At the r²SCAN level, NiAl (P3m1) shows an E_f of -0.25 eV per atom. When NiAl (Pm-3m) is measured, the formation enthalpy is -120 kJ/mol (give or take 0.041, by oxide melt solution calorimetry). At the PBEsol+SOC level, MnTe (Cmc21) (+2.4% uniaxial strain along [100]) shows a maximum spin magnetic moment on a single atom of 4.033 μ_B and a highest atom-resolved orbital moment mL in absolute value of 0.036 μ_B. In experiments on unstrained MnTe (NiAs type, P63/mmc), the ordered moment is 5 μB (for Mn). At the HISS level, CsInCl2 (C2/c) shows a theoretical band-gap energy of 3.41 eV. According to r²SCAN, CsSrBiBr6 (P312) (-1.6% biaxial strain in the (11-20) plane) has a volume per atom of 44.6 Å³ per atom.